Computed values

DFT-r2SCAN run on LiNi2Sn (space group Fm-3m) finished: elastic constant C44 = 80.06 GPa, Poisson's ratio (Voigt–Reuss–Hill average) = 0.393
DFT-PBEsol run on TiOS (space group P2₁3) finished: elastic constant C44 = 58.18 GPa, Poisson's ratio (Voigt–Reuss–Hill average) = 0.324, longitudinal acoustic velocity (polycrystalline average) = 7.580 km/s, v_t (polycrystal) = 3.867 km/s, elastic-constant Debye temperature T_D = 549.6 K
PET-OMAD-S (machine-learned potential) run on wurtzite InN (space group P6₃mc), 3 GPa finished: elastic constant C44 = 42.84 GPa, Poisson's ratio (Voigt–Reuss–Hill average) = 0.351, longitudinal acoustic velocity (polycrystalline average) = 5.466 km/s, v_t (polycrystal) = 2.618 km/s, elastic-constant Debye temperature T_D = 353.9 K [measured: InN (P63mc): C44 = 55 GPa (film, grazing-incidence inelastic x-ray scattering); InN (wurtzite, P63mc) at ambient pressure: Debye temperature = 660 K (calorimetric, calorimetry)]
PET-OMAD-S (machine-learned potential) run on epsilon-ZrH₂ (space group I4/mmm) finished: elastic constant C44 = 22.92 GPa, Poisson's ratio (Voigt–Reuss–Hill average) = 0.416, longitudinal acoustic velocity (polycrystalline average) = 5.230 km/s, v_t (polycrystal) = 1.981 km/s, elastic-constant Debye temperature T_D = 322.6 K
DFT-PBEsol run on TiNi₂Sn (space group Fm3̄m), 8 GPa finished: elastic constant C44 = 94.99 GPa, Poisson's ratio (Voigt–Reuss–Hill average) = 0.389
PET-MAD-S 1.6 (machine-learned potential) run on GaAl₂NP₂ (space group P3m1) finished: elastic constant C44 = 52.35 GPa, Poisson's ratio (Voigt–Reuss–Hill average) = 0.258, estimated Vickers hardness (empirical correlation) = 8.685 GPa, longitudinal acoustic velocity (polycrystalline average) = 7.345 km/s, v_t (polycrystal) = 4.195 km/s, elastic-constant Debye temperature T_D = 540.8 K
PET-OMAD-S (machine-learned potential) run on K₄HgP₂ (space group R3̄m) finished: elastic constant C44 = 5.15 GPa, Poisson's ratio (Voigt–Reuss–Hill average) = 0.303, longitudinal acoustic velocity (polycrystalline average) = 3.133 km/s, v_t (polycrystal) = 1.666 km/s, elastic-constant Debye temperature T_D = 169.9 K
DFT-PBEsol run on WSi (space group Pm3̄m) finished: elastic constant C44 = 98.68 GPa, Poisson's ratio (Voigt–Reuss–Hill average) = 0.380, longitudinal acoustic velocity (polycrystalline average) = 5.149 km/s, v_t (polycrystal) = 2.266 km/s, elastic-constant Debye temperature T_D = 316.4 K
DFT-r2SCAN run on ZnLa (space group Pm3̄m), at the lattice parameters of MgLa finished: elastic constant C44 = 19.94 GPa, Drude plasma energy ħω_p averaged over directions = 3.823 eV, orientationally averaged ρλ figure of merit = 14.94 10⁻¹⁶ Ω m², Poisson's ratio (Voigt–Reuss–Hill average) = 0.182, longitudinal acoustic velocity (polycrystalline average) = 2.950 km/s, v_t (polycrystal) = 1.840 km/s
DFT-PBEsol run on LiCu₂Al (space group Fm3̄m), at the lattice parameters of LiAg₂Al finished: elastic constant C44 = 44.89 GPa, Poisson's ratio (Voigt–Reuss–Hill average) = 0.183, longitudinal acoustic velocity (polycrystalline average) = 3.850 km/s, v_t (polycrystal) = 2.398 km/s, elastic-constant Debye temperature T_D = 317.9 K
PET-OMAD-S (machine-learned potential) run on Ba₂PI (space group R3̄m) finished: elastic constant C44 = 15.98 GPa, Poisson's ratio (Voigt–Reuss–Hill average) = 0.267, longitudinal acoustic velocity (polycrystalline average) = 3.056 km/s, v_t (polycrystal) = 1.722 km/s, elastic-constant Debye temperature T_D = 168.2 K
DFT-PBEsol run on rock-salt ScBi (space group Fm3̄m) finished: elastic constant C44 = 21.38 GPa, Poisson's ratio (Voigt–Reuss–Hill average) = 0.279, longitudinal acoustic velocity (polycrystalline average) = 3.704 km/s, v_t (polycrystal) = 2.051 km/s, elastic-constant Debye temperature T_D = 229.0 K
DFT-PBEsol run on CSi₅ (space group I4̄m2) finished: elastic constant C44 = 85.57 GPa, Poisson's ratio (Voigt–Reuss–Hill average) = 0.248, estimated Vickers hardness (empirical correlation) = 10.46 GPa, longitudinal acoustic velocity (polycrystalline average) = 8.953 km/s, v_t (polycrystal) = 5.182 km/s, elastic-constant Debye temperature T_D = 674.6 K
DFT-PBEsol run on Rb (space group Im-3m) finished: elastic constant C44 = 2.02 GPa, Poisson's ratio (Voigt–Reuss–Hill average) = 0.358 [measured: C44 = 1.71 GPa (cubic, single crystal, 170 K), Poisson's ratio = 0.292 (bcc)]
DFT-PBEsol run on In₂AlSbAs₂ (space group I4̄m2) finished: elastic constant C44 = 33.32 GPa, Poisson's ratio (Voigt–Reuss–Hill average) = 0.294, estimated Vickers hardness (empirical correlation) = 3.950 GPa, longitudinal acoustic velocity (polycrystalline average) = 4.161 km/s, v_t (polycrystal) = 2.248 km/s, elastic-constant Debye temperature T_D = 245.3 K
LAK run on B2 MgAg (space group Pm-3m) finished: elastic constant C44 = 49.45 GPa, Poisson's ratio (Voigt–Reuss–Hill average) = 0.297, longitudinal acoustic velocity (polycrystalline average) = 4.101 km/s, v_t (polycrystal) = 2.202 km/s, elastic-constant Debye temperature T_D = 273.9 K [measured: C44 = 49.4 GPa (beta', single crystal, 200 K)]
MACE-MPA-0 (machine-learned potential) run on ordered Hf₀.₅Ti₀.₅N (space group P6̄m2) finished: elastic constant C44 = 126.3 GPa, Poisson's ratio (Voigt–Reuss–Hill average) = 0.246, longitudinal acoustic velocity (polycrystalline average) = 6.906 km/s, v_t (polycrystal) = 4.008 km/s, elastic-constant Debye temperature T_D = 602.5 K
PET-OMAD-S (machine-learned potential) run on AlGaN2 (space group R-3m) finished: elastic constant C44 = 128.9 GPa, Poisson's ratio (Voigt–Reuss–Hill average) = 0.239, longitudinal acoustic velocity (polycrystalline average) = 8.923 km/s, v_t (polycrystal) = 5.227 km/s, elastic-constant Debye temperature T_D = 834.0 K
DFT-PBEsol run on scheelite-type BaWO₄ finished: elastic constant C44 = 26.65 GPa, frequency of the highest optical mode at Γ in the computed cell = 916.6 cm^-1, Poisson's ratio (Voigt–Reuss–Hill average) = 0.325, longitudinal acoustic velocity (polycrystalline average) = 3.860 km/s, v_t (polycrystal) = 1.968 km/s, elastic-constant Debye temperature T_D = 258.1 K
MACE-MPA-0 (machine-learned potential) run on RhIrAl₂ (space group P4/mmm) finished: elastic constant C44 = 125.4 GPa, Poisson's ratio (Voigt–Reuss–Hill average) = 0.297, longitudinal acoustic velocity (polycrystalline average) = 5.922 km/s, v_t (polycrystal) = 3.182 km/s, elastic-constant Debye temperature T_D = 443.4 K
PET-OMat-S (machine-learned potential) run on TaGeC₂ (space group R3m) finished: elastic constant C44 = 51.43 GPa, Poisson's ratio (Voigt–Reuss–Hill average) = 0.296, longitudinal acoustic velocity (polycrystalline average) = 5.633 km/s, v_t (polycrystal) = 3.033 km/s, elastic-constant Debye temperature T_D = 424.6 K
PET-OMat-S (machine-learned potential) run on HfGeN₂ (space group R3m) (remark: doubtful: it relaxed to a cell whose proportions differ from the given one's by over 8%) finished: elastic constant C44 = 86.07 GPa, Poisson's ratio (Voigt–Reuss–Hill average) = 0.288, longitudinal acoustic velocity (polycrystalline average) = 5.074 km/s, v_t (polycrystal) = 2.770 km/s, elastic-constant Debye temperature T_D = 387.4 K
DFT-PBE run on Mo (space group Im-3m), at 5 GPa finished: elastic constant C44 = 106.4 GPa, Poisson's ratio (Voigt–Reuss–Hill average) = 0.308, longitudinal acoustic velocity (polycrystalline average) = 6.601 km/s, v_t (polycrystal) = 3.475 km/s, elastic-constant Debye temperature T_D = 463.9 K [measured: Mo (Im-3m) at ambient pressure: Poisson's ratio = 0.32 (isotropic), longitudinal speed of sound = 6.25 km/s (polycrystal, 295 K); Mo (bcc, Im-3m) at ambient pressure: C44 = 109.5 GPa (single crystal, 300 K), transverse speed of sound = 3350 m/s, Debye temperature = 380 K (298 K)]
PET-MAD-S 1.6 (machine-learned potential) run on TaMo₂CN₂ (space group P6̄m2) finished: elastic constant C44 = 143.6 GPa, Poisson's ratio (Voigt–Reuss–Hill average) = 0.263, longitudinal acoustic velocity (polycrystalline average) = 6.774 km/s, v_t (polycrystal) = 3.840 km/s, elastic-constant Debye temperature T_D = 581.0 K
MACE-MPA-0 (machine-learned potential) run on RuNiSi₄ (space group P4/mmm) (remark: doubtful: it relaxed to a cell whose proportions differ from the given one's by over 8%) finished: elastic constant C44 = 39.35 GPa, Poisson's ratio (Voigt–Reuss–Hill average) = 0.423, longitudinal acoustic velocity (polycrystalline average) = 6.230 km/s, v_t (polycrystal) = 2.269 km/s, elastic-constant Debye temperature T_D = 315.7 K
DFT (LDA) run on Al₃NP₂ (space group P3m1) finished: elastic constant C44 = 43.90 GPa, Poisson's ratio (Voigt–Reuss–Hill average) = 0.297, estimated Vickers hardness (empirical correlation) = 7.543 GPa, longitudinal acoustic velocity (polycrystalline average) = 8.108 km/s, v_t (polycrystal) = 4.353 km/s, elastic-constant Debye temperature T_D = 568.8 K
SevenNet-0 (machine-learned potential) run on ScInYN₃ (space group P3m1) finished: elastic constant C44 = 64.75 GPa, Poisson's ratio (Voigt–Reuss–Hill average) = 0.300, longitudinal acoustic velocity (polycrystalline average) = 6.290 km/s, v_t (polycrystal) = 3.360 km/s, elastic-constant Debye temperature T_D = 474.7 K
PET-OMAD-S (machine-learned potential) run on Pt2Al3 (space group P-3m1) finished: elastic constant C44 = 78.49 GPa, Poisson's ratio (Voigt–Reuss–Hill average) = 0.283, longitudinal acoustic velocity (polycrystalline average) = 5.075 km/s, v_t (polycrystal) = 2.791 km/s, elastic-constant Debye temperature T_D = 368.7 K
DFT-PBEsol run on Na₂AuSn (space group F4̄3m) finished: elastic constant C44 = 23.02 GPa, Poisson's ratio (Voigt–Reuss–Hill average) = 0.327, longitudinal acoustic velocity (polycrystalline average) = 3.038 km/s, v_t (polycrystal) = 1.540 km/s, elastic-constant Debye temperature T_D = 186.3 K
PET-OMAD-S (machine-learned potential) run on Sb4C3 (space group R-3m) finished: elastic constant C44 = 20.78 GPa, Poisson's ratio (Voigt–Reuss–Hill average) = 0.248, longitudinal acoustic velocity (polycrystalline average) = 3.875 km/s, v_t (polycrystal) = 2.244 km/s, elastic-constant Debye temperature T_D = 280.5 K
PET-OMat-S (machine-learned potential) run on YAg₂B₂C (space group I4/mmm) finished: elastic constant C44 = 19.37 GPa, Poisson's ratio (Voigt–Reuss–Hill average) = 0.403, longitudinal acoustic velocity (polycrystalline average) = 4.921 km/s, v_t (polycrystal) = 1.981 km/s, elastic-constant Debye temperature T_D = 278.4 K
rev-vdW-DF2 run on fcc Re (remark: doubtful) finished: elastic constant C44 = 228.0 GPa